Simulation summary

Ba2ZnBr4F2 [P-4m2]; DFT (r2SCAN); formation energy -2.59 eV/atom
Mn2BrCl3 [P2_1]; r2SCAN+U; calculated least direct gap 3.90 eV
BiMnF8 [C2/m]; r2SCAN+U; density 4.95 g/cm³
sulvanite copper niobium selenide [P-43m]; DFT (r2SCAN); density 5.48 g/cm³; cohesive energy 4.14 eV/atom
Tl2TiBr6 [P4/mnc]; r2SCAN+rVV10; magnetic moment 0.00 μB/atom
tetraphosphorus decasulfide [R3]; r2SCAN+D4; density 1.75 g/cm³; energy above competing phases 28 meV/atom [experimental value: P4S10 (triclinic, P-1): density = 2.03 g/cm³]
Cd3AsCl3 [Pnma]; r2SCAN+rVV10; calculated least direct gap 2.00 eV
scandium niobate [I-4m2]; hybrid DFT (HSE06); calculated band gap 3.48 eV [experimental value: ScNbO4 (monoclinic wolframite-type, P2/c): band gap = 4.8 eV (powder, UV-vis diffuse reflectance)]
Mn3CAs [I4/mcm]; DFT (r2SCAN); density 6.82 g/cm³; cohesive energy 4.22 eV/atom; states at Fermi level 0.386 per eV per atom
cubic quadruple perovskite PrMn7O12; r2SCAN+U (remark: 4f moments left out); largest atomic moment 3.57 μB; magnetisation 1.56 T; size of the spin polarisation at Fermi level 100 %; lead of parallel spins over the best other order 20 meV per magnetic atom
TlPt2S3 [P-3m1]; hybrid DFT (HSE06); calculated least direct gap 1.34 eV
ε-FeSi [P213]; r2SCAN+rVV10; magnetic moment 0.52 μB/atom [experimental value: FeSi (phase not stated): saturation moment per atom = 0.1 μB (5 K, disordered alloy, per Fe atom, magnetisation measurements)]